According to DFT-LDA, chalcopyrite SnCdAs2 has an incompressibility of 59 GPa.
At the vdW-DF3-opt2 level, fcc Ca (space group Fm-3m) shows an effective isotropic shear modulus μ of 7.15 GPa, an orientation-averaged Young's modulus of 18.9 GPa, a Poisson's ratio (polycrystalline average) of 0.319, a C11 of 22.4 GPa, a C12 of 14.9 GPa and a C13 of 14.9 GPa. When it is measured, the shear modulus is 7.9 GPa (α (A1), 298 K), the Young's modulus is 20.7 GPa, the Poisson's ratio is 0.31 (348 K), the C11 is 27.8 GPa (inelastic neutron scattering) and the C12 is 18.22 GPa (inelastic neutron scattering).
At the GGA-PBEsol level, CsCl-type RhGd shows a net spin moment of 3.5 μ_B/atom. When RhGd (phase not stated) is measured, the saturation moment per atom is 3.3 μB (4.2 K).
At the optB88-vdW level, tetragonal Ta2Mn3O8 (space group I4_1/a) shows a lattice constant a of 11.271 Å and a lattice parameter c of 9.828 Å. Experiment gives Ta2Mn3O8 (I41/a) a = 11.273 Å (tetragonal anion-deficient fluorite-related, 300 K, powder neutron diffraction).
At the r²SCAN+D3 level, NbGdBa2O6 double perovskite (space group I4/m) shows an atomic volume of 15 Å³ per atom. Measurements on NbGdBa2O6 (I4/m) find a volume of 15.33 Å³/atom (diffraction).
At the rev-vdW-DF2 level, triclinic Rb2In2Te6O16 (space group P-1) shows an atomic volume of 17 Å³ per atom. Experimentally, it has a volume of 17.27 Å³/atom (298 K, diffraction).
At the r²SCAN with independent particles and HSE06's gap, where absorption reaches 1 per μm level, rhombohedral Rh2O3 (space group R-3c) (on the r2SCAN structure) (remark: by direct transitions alone, 0.18 eV above the indirect gap) shows a computed optical bandgap (E_g^opt) of 2.71 eV. Experimentally, it has a band gap of 1.4 eV (I).
According to HSE06 hybrid DFT, orthorhombic Lu7CsS11 (space group Cmce) has an atomic volume of 26 Å³ per atom. Experimentally, Lu7CsS11 (Cmce) has a volume of 25.13 Å³/atom (293 K, diffraction).
According to r2SCAN meta-GGA, Fe2P-type Pd2Ge has an E_coh of 4.55 eV atom⁻¹.
According to r²SCANh, Nd2Te3 (space group Pnma) (on the r2SCAN+rVV10 structure) (remark: 4f levels left out) has a computed E_g of 0.5 eV. As measured, Nd2Te3 (phase not stated) has a band gap of 0.8 eV.
At the vdW-DF2 level, α-SnSe (space group Pnma) shows an atomic volume of 33 Å³ per atom. When SnSe (Fm-3m) is measured, the volume is 27.27 Å³/atom (diffraction).
At the rVV10 level, 2-MnP4 shows a lattice constant a of 5.168 Å, a cell length b of 5.897 Å, a lattice parameter c of 5.926 Å, an interaxial angle alpha of 107.18 deg, a β of 115.87 deg and a unit cell angle ∠(a, b) of 93.68 deg. Experiment gives MnP4 (P-1) a = 5.861, b = 5.104, c = 5.836 Å (diffraction, on the paper's own axes).